Computed values

crystal, symmetry, case, method, volume [Å³/atom], measured
Pd5Ni, P4/mmm, -, OFR2, 14, -
NbNiSn, F-43m, external pressure of 4.5 GPa, HSE12s, 17, -
In5N2As3, Imm2, -, DFT (PBEsol), 22, -
In3Al2GaSb6, P31m, -, DFT (PBEsol), 32, -
PbB2GeO6, R-3, -, DFT (r2SCAN), 11, -
MnP-type WP, -, +2% biaxial strain parallel to (010), r2SCAN+SOC, 15, unstrained WP (Pnma): volume = 14.39 Å³/atom (diffraction)
SnBi4S7, P-3m1, -2.4% uniaxial strain parallel to [11-20], DFT (LDA), 24, -
ordered WSe1.25S0.25Te0.5, P1, -, r2SCAN+D3(BJ), 22, -
CoAsS, P213, -, DFT (PBEsol), 14, CoAsS (Pca21): volume = 14.51 Å³/atom (diffraction)
fluorite-type AuIn2, -, +1.5% uniaxial strain parallel to [110], SOGGA11, 24, unstrained AuIn2 (Fm-3m): volume = 22.91 Å³/atom (diffraction)
SnCSi6, Pmm2, -, DFT (PBEsol), 18, -
V2Ni, Fmmm, +1% biaxial strain in the (010) plane, PET-OMat-S (machine-learned potential), 12, -
LuZrTi2P2, I4mm, +1.5% biaxial strain parallel to (001), r2SCAN+D3(BJ), 17, -
Zr3C2, P-3m1, -, DFT (LDA), 15, -
SrCu2SiS3Se, P1, -0.8% biaxial strain parallel to (001), PET-OMat-S (machine-learned potential), 21, -
Sc2SbBi, P63/mmc, +1.5% biaxial strain parallel to (0001), SevenNet-l3i5 (machine-learned potential), 27, -
Ti3RuCN3, P4mm, -, DFT (r2SCAN), 10, -
LaLuZrGa2, I-4m2, external pressure of 8 GPa, DFT (PBEsol), 22, -
K2NiF4-type Ca2SiO4, I4/mmm, +0.8% uniaxial strain parallel to [110], rigid-ion Morse (force field), 11, "unstrained Ca2SiO4 (P21/c): volume = 14.02 Å³/atom (298 K, diffraction)"
W5Mo, Cmmm, -, DFT (PBEsol), 16, -
MnCoIrSn, Pmmm, -, DFT (PBEsol), 14, -
Si4C3Ge, P-43m, +3% biaxial strain in the (001) plane, DFT (LDA), 13, -
Li2GeSe3, Imm2, +1% biaxial strain parallel to (001), DFT (r2SCAN), 24, -
double perovskite Sr2AlTaO6, Fm-3m, at 10 GPa, DFT (r2SCAN), 11, -